Computed values

compound; symmetry; system; functional; result; observed
CSiZr4; Imma, orthorhombic; +0.8% biaxial strain parallel to (001); GGA-PBEsol; "lattice parameter a 6.816 Å; b-axis length 7.076 Å; c lattice constant 9.783 Å; calculated density 5.702 g/cc; mean distance to the closest neighbouring atom 2.344 Å; minimum first-shell coordination distance d_min of Si 2.554 Å"; -
B6Co21Sb2; Fm-3m, cubic; -; GGA-PBE; cell volume per atom 10 Å3/atom; volume = 10.25 Å³/atom (diffraction)